CoPtCu2(100) surface (I4/mmm), slab thickness = 3.6 Å | MS-B86bl | computed energy band gap 0.00 eV
Mg2AuAg(110) surface (Fm-3m), slab thickness = 4.6 Å | HSE06 | computed energy band gap 0.00 eV
Rb4SeTe(11-20) surface (R-3m), slab thickness = 5.8 Å | N12-SX | computed energy band gap 2.26 eV
ErFe2Si2 (I4/mmm) | HISS | computed energy band gap 0.00 eV
SnPbTi2O6 (I4mm) | PBEsol+U (remark: doubtful: it relaxed to a cell whose proportions differ from the given one's by over 8%) | computed energy band gap 1.50 eV
In4AlP2Sb3 (Imm2), (010) surface, 4.4 Å film | HISS+SOC | computed energy band gap 1.27 eV
ZrTiAg, (100) film, about 9 Å thick | HSE06 | computed energy band gap 0.00 eV
Cr4AlGeC2(11-20) surface (P-6m2), slab thickness = 4.3 Å | PBEsol+DMFT | computed energy band gap 0.00 eV
BaRuP(101) surface (P4/nmm), slab thickness = 3.7 Å | r2SCAN | computed energy band gap 0.00 eV
Ge2Si5(001) surface (C2/m), hydrogen-terminated film, 17.6 Å thick | HSE06 | computed energy band gap 1.27 eV
cubic antiperovskite Ca3GeO | HSE12s | computed energy band gap 0.49 eV; vs experimental value: Ca3GeO (Imma): band gap = 0.8 eV (powder, diffuse reflectance)
1T-Ta2CS2, ultrathin sheet, N = 2 layers | HSE12 | computed energy band gap 0.00 eV
La2RhSe (R-3m), (11-20) surface, 8.2 Å film | AM05 | computed energy band gap 0.00 eV
PbO (P63mc) | r2SCAN | computed energy band gap 1.88 eV; vs experimental value: PbO (P4/nmm): band gap = 1.94 eV (300 K, optical absorption)
Y2CrMnO6 (P21/c), (010) surface, 5.6 Å film | PBEsol+DMFT (remark: not the ground state) | computed energy band gap 1.52 eV
V7Mo2 (C2/m) | HISS | computed energy band gap 0.00 eV
Ti5RhSb2(101) surface (I4/mcm), slab thickness = 4.6 Å | HSE06 | computed energy band gap 0.00 eV
InAlPAs(010) surface (Cm), slab thickness = 8.2 Å | sX-LDA | computed energy band gap 1.66 eV
Cd3S2Se(10-10) surface (P63mc), slab thickness = 7.3 Å | HSE12s | computed energy band gap 2.38 eV
InSb (P4/nmm) | HSE06 | computed energy band gap 0.00 eV; vs experimental value: InSb (zincblende, F-43m): band gap = 0.17 eV (300 K)
AgAl8(110) surface (I4/mmm), slab thickness = 12.1 Å | r2SCAN | computed energy band gap 0.00 eV
MgPd5Ag4(110) surface (P4/mmm), slab thickness = 6.7 Å | HISS | computed energy band gap 0.00 eV
Ga2SSeTe(010) surface (Cm), slab thickness = 9.7 Å | HISS | computed energy band gap 2.81 eV
L12 Pd3Cu(311) surface, slab thickness = 11.5 Å | HISS | computed energy band gap 0.00 eV